PBE predicts that TiSiC2 (space group P3m1, trigonal) (+1% (0001) biaxial strain) has a cell parameter a of 3.281 Å, a c of 5.098 Å, a crystal density of 3.492 g/cc, a mean NN distance of 1.929 Å, a shortest center-to-vertex distance in the C coordination polyhedron of 1.887 Å and a maximum first-shell C–neighbour separation r_max of 2.125 Å.
PBE+U predicts that MnRu2Sr3O9 (space group P63mc, hexagonal) has a cell parameter a of 5.661 Å and a c of 14.05 Å.
PBEsol gives tetragonal PbTiO3 (space group P4mm) (-0.8% uniaxial strain along [110]) a cell parameter a of 3.855 Å, a c of 4.260 Å, a crystal density of 7.948 g/cc, a mean NN distance of 1.993 Å, a shortest center-to-vertex distance in the Ti coordination polyhedron of 1.770 Å and a maximum first-shell Ti–neighbour separation r_max of 1.964 Å. In experiments on unstrained PbTiO3 (P4mm), the density is 7.96 g/cm³. In experiments on unstrained PbTiO3 (tetragonal perovskite, P4mm), a = 3.904, c = 4.152 Å (300 K).
PBE gives CuPt-type AlInP2 a cell parameter a of 4.048 Å, a c of 19.87 Å, a crystal density of 3.599 g/cc and a mean NN distance of 2.427 Å.
PBEsol gives manganese(IV) oxide (space group Pnnm, orthorhombic) (ε_[001] = +1%, uniaxial) a cell parameter a of 4.303 Å, a unit-cell parameter b of 4.417 Å, a c of 2.860 Å, a crystal density of 5.311 g/cc, a mean NN distance of 1.873 Å and a shortest center-to-vertex distance in the O coordination polyhedron of 1.873 Å. When unstrained MnO2 (pyrolusite, P42/mnm) is measured, the density is 5.03 g/cm³ (298 K).
PBEsol predicts that Sn2Cu3Ag3 (space group Pmm2, orthorhombic) (-0.5% (001) biaxial strain) has a cell parameter a of 4.509 Å, a unit-cell parameter b of 5.735 Å, a c of 4.974 Å, a crystal density of 9.704 g/cc, a mean NN distance of 2.735 Å and a shortest center-to-vertex distance in the Cu coordination polyhedron of 2.691 Å.
rev-vdW-DF2 predicts that Mo2W2S3Te5 (space group Pm, monoclinic) has a cell parameter a of 5.861 Å, a unit-cell parameter b of 3.388 Å, a c of 13.58 Å, a crystal density of 7.966 g/cc, a mean NN distance of 2.602 Å and a conventional unit-cell parameter β of 90.05 degrees.
PBE predicts that TaNb3Ni2C (space group Fd-3m) has a cell parameter a of 11.72 Å.
PBEsol predicts that hafnium zirconate (space group Pc, monoclinic) (-2.4% (001) biaxial strain) has a cell parameter a of 4.935 Å, a unit-cell parameter b of 4.913 Å, a c of 5.332 Å, a crystal density of 8.574 g/cc, a mean NN distance of 2.043 Å and a shortest center-to-vertex distance in the Zr coordination polyhedron of 2.012 Å.
PBEsol gives SnSi5C6 (space group P3m1, trigonal) a cell parameter a of 3.160 Å, a c of 15.58 Å, a crystal density of 4.083 g/cc, a mean NN distance of 1.897 Å, a shortest center-to-vertex distance in the Si coordination polyhedron of 1.842 Å and a maximum first-shell Si–neighbour separation r_max of 1.927 Å.
PBEsol gives Co3Pd (space group Imm2) (-3.6% biaxial strain in the (010) plane) a cell parameter a of 2.472 Å, a unit-cell parameter b of 8.383 Å, a c of 4.241 Å, a crystal density of 10.70 g/cc, a mean NN distance of 2.448 Å and a shortest center-to-vertex distance in the Pd coordination polyhedron of 2.437 Å.
PBEsol gives PbNbSr2O6 (space group P4/mmm, tetragonal) (P = 12 GPa) a cell parameter a of 5.830 Å, a c of 4.065 Å, a crystal density of 6.867 g/cc, a mean NN distance of 2.145 Å and an average of the 6 shortest interatomic distances from the Pb site of 2.152 Å.
r2SCAN predicts that wurtz-stannite SnCdLi2S4 (-1.5% (010) biaxial strain) has a cell parameter a of 7.886 Å, a unit-cell parameter b of 7.083 Å, a c of 6.433 Å, a crystal density of 3.450 g/cc, a mean NN distance of 2.412 Å and a shortest center-to-vertex distance in the Li coordination polyhedron of 2.391 Å. Measurements on SnCdLi2S4 (Pmn21) find a = 7.955, b = 6.968, c = 6.489 Å (296 K, diffraction, on the paper's own axes).
PBEsol gives Ni2PAs (space group C2/m, monoclinic) (+1.6% (100) biaxial strain) a cell parameter a of 11.38 Å, a unit-cell parameter b of 3.546 Å, a c of 6.155 Å, a crystal density of 7.009 g/cc, a mean NN distance of 2.300 Å and a shortest center-to-vertex distance in the Ni coordination polyhedron of 2.248 Å.
PBEsol gives 14H-carborundum (space group P3m1, trigonal) (-2.4% (0001) biaxial strain) a cell parameter a of 3.011 Å, a c of 35.51 Å, a crystal density of 3.345 g/cc, a mean NN distance of 1.856 Å, a shortest center-to-vertex distance in the C coordination polyhedron of 1.855 Å and a maximum first-shell C–neighbour separation r_max of 1.889 Å. As measured, unstrained SiC (P3m1) has a = 3.08, c = 35.277 Å (diffraction). As measured, unstrained SiC (phase not stated, 6-layer polytype) has a density of 3.22 g/cm³ (ceramic, hot-pressed armor grade SiC-N, mixed 6H, 15R, 3C polytypes).
PBE predicts that NiPdSi2 (space group Pmc21, orthorhombic) (-1% (100) biaxial strain) has a cell parameter a of 3.438 Å, a unit-cell parameter b of 5.871 Å, a c of 5.356 Å, a crystal density of 6.796 g/cc, a mean NN distance of 2.342 Å and a shortest center-to-vertex distance in the Pd coordination polyhedron of 2.408 Å.
r2SCAN predicts that CdY2P2Br2 (space group R3m, rhombohedral) (+0.75% (0001) biaxial strain) has a cell parameter a of 8.308 Å, a c of 20.86 Å, a crystal density of 4.091 g/cc, a mean NN distance of 2.679 Å, a shortest center-to-vertex distance in the P coordination polyhedron of 2.406 Å and a maximum first-shell P–neighbour separation r_max of 2.707 Å.
PBEsol predicts that AuPtFe6 (space group P4/mmm, tetragonal) (ε_[110] = +1.5%, uniaxial) has a cell parameter a of 3.730 Å, a c of 7.280 Å, a crystal density of 11.92 g/cc, a mean NN distance of 2.596 Å, a shortest center-to-vertex distance in the Au coordination polyhedron of 2.622 Å and a maximum first-shell Au–neighbour separation r_max of 2.654 Å.
rev-vdW-DF2 predicts that FeNbSe4 (space group P-6m2) (+1.2% biaxial strain in the (0001) plane) has a cell parameter a of 3.432 Å, a c of 12.15 Å, a crystal density of 6.225 g/cc, a mean NN distance of 2.519 Å, a shortest center-to-vertex distance in the Fe coordination polyhedron of 2.436 Å and a maximum first-shell Fe–neighbour separation r_max of 2.436 Å.
r²SCAN+D3(BJ) predicts that Sn4S3Se4Te (space group P3m1, trigonal) (ε_[0001] = +3%, uniaxial) has a cell parameter a of 3.784 Å, a c of 25.55 Å, a crystal density of 5.317 g/cc, a mean NN distance of 2.673 Å, a shortest center-to-vertex distance in the S coordination polyhedron of 2.610 Å and a maximum first-shell S–neighbour separation r_max of 2.613 Å.
PBE+D3(BJ) gives MoReSe4 (space group P-6m2) (at 2 GPa) a cell parameter a of 3.231 Å, a c of 12.44 Å, a crystal density of 8.828 g/cc, a mean NN distance of 2.521 Å, a shortest center-to-vertex distance in the Se coordination polyhedron of 2.518 Å and a maximum first-shell Se–neighbour separation r_max of 2.523 Å.
PBEsol predicts that Mo2W2GeSi7 (space group Pm, monoclinic) has a cell parameter a of 4.544 Å, a unit-cell parameter b of 4.544 Å, a c of 7.877 Å, a crystal density of 8.462 g/cc, a mean NN distance of 2.592 Å and a conventional unit-cell parameter β of 90.04 degrees.
PBE predicts that ZrMoN2 (space group P-3m1) (-4.5% biaxial strain in the (0001) plane) has a cell parameter a of 2.837 Å, a c of 5.979 Å, a crystal density of 8.575 g/cc, a mean NN distance of 2.186 Å, a shortest center-to-vertex distance in the Zr coordination polyhedron of 2.283 Å and a maximum first-shell Zr–neighbour separation r_max of 2.283 Å.
PBEsol gives Sn2Zn2Ba (space group P4/nmm, tetragonal) (+2% (001) biaxial strain) a cell parameter a of 4.828 Å, a c of 10.90 Å, a crystal density of 6.605 g/cc, a mean NN distance of 2.888 Å, a shortest center-to-vertex distance in the Zn coordination polyhedron of 2.649 Å and a maximum first-shell Zn–neighbour separation r_max of 2.812 Å. When unstrained Sn2Zn2Ba (P4/nmm) is measured, a = 4.746, c = 11.33 Å (powder X-ray diffraction). When unstrained Sn2Zn2Ba (CaBe2Ge2 type, P4/nmm) is measured, the density is 6.63 g/cm³ (measured density).